La(IO3)3 (Cc): calculated and measured properties

### Volume
| source | value | notes |
|---|---|---|
| DFT (r2SCAN) | 15.64 Å³/atom | calculated |
| measured | 15.54 Å³/atom | diffraction |